DFT results

hexagonal Ni7Au2 (P-62m) by DFT (LDA) -> density of states within about 0.2 eV of the Fermi energy 1.927 states/eV per atom, spin polarisation of the electronic states near the Fermi level -79.72 %, largest local magnetic moment (spin contribution) 0.759 μ_B
hexagonal LuZr8 (P6/mmm) by LDA+SOC -> density of states within about 0.2 eV of the Fermi energy 0.798 states/eV per atom
tetragonal BaRhIrSn2 (I-4m2), biaxial ε∥ = +2.4%, (100) plane by mBEEF -> density of states within about 0.2 eV of the Fermi energy 0.345 states/eV per atom
trigonal Hf2TiSe3Te3 (P3m1) by LDA+SOC (remark: doubtful: the average over energy may be far from the value at the Fermi level itself, and can even change the other way) -> density of states within about 0.2 eV of the Fermi energy 0.321 states/eV per atom
γ-TiAl (P4/mmm) by BLYP -> density of states within about 0.2 eV of the Fermi energy 0.926 states/eV per atom, average Fermi velocity 3.597 10⁵ m/s
TaWMoS6 (Cm), +1% biaxial strain in the (001) plane by rev-vdW-DF2 -> density of states within about 0.2 eV of the Fermi energy 0.329 states/eV per atom, energy difference ΔE with respect to the unstrained lattice 1.310 meV/atom, direction-averaged in-plane stress σip (positive for tension) 1.316 GPa
V2WSi6 (C222), +2% uniaxial strain along [001], other dimensions held by DFT-r2SCAN -> density of states within about 0.2 eV of the Fermi energy 0.471 states/eV per atom, uniaxial stress (tension positive) 8.566 GPa
orthorhombic YLuAu6 (Pmm2), +1.5% axial strain in the [001] direction by DFT-PBEsol -> density of states within about 0.2 eV of the Fermi energy 0.326 states/eV per atom, energy difference ΔE with respect to the unstrained lattice 1.563 meV/atom, uniaxial stress (tension positive) 1.839 GPa
tetragonal Y2Mn3NiSi4 (P-4m2) by DFT-HSE06 -> density of states within about 0.2 eV of the Fermi energy 0.277 states/eV per atom, largest local magnetic moment (spin contribution) 4.054 μ_B
Hf4C3O (Cmmm) by DFT-PBEsol -> density of states within about 0.2 eV of the Fermi energy 0.220 states/eV per atom, shear modulus (VRH average) 180.6 GPa, Young's modulus (Voigt–Reuss–Hill average) 436.8 GPa, Hill-averaged Poisson ratio 0.209, speed of sound (longitudinal, polycrystalline) 6.093 km/s, transverse acoustic velocity vT in polycrystalline form 3.696 km/s
tetragonal Nb2Si3C5 (I-4m2) by DFT-PBEsol -> density of states within about 0.2 eV of the Fermi energy 0.260 states/eV per atom
L12 Mn3Ge by r2SCAN+rVV10 -> density of states within about 0.2 eV of the Fermi energy 0.606 states/eV per atom, average Fermi velocity 2.823 10⁵ m/s, spin polarisation of the electronic states near the Fermi level -45.23 %, largest local magnetic moment (spin contribution) 3.178 μ_B; vs expt.: ordered moment = 0.87 μB (powder, for Mn, saturation magnetisation per Mn)